crystal, space group, system, method, volume [Å³ per atom], measured
TiAl3-type TaPd3, -, -, N12, 15, volume 15.01 Å³/atom (diffraction)
InAsS4, "I-4, tetragonal", -, DFT-PBEsol, 25, -
Sn2Se3, R-3m, -, r2SCAN+rVV10, 26, -
Cs2PbBr4, "C2/m, monoclinic", +1% isotropic strain within the (010) plane, DFT (r2SCAN), 41, -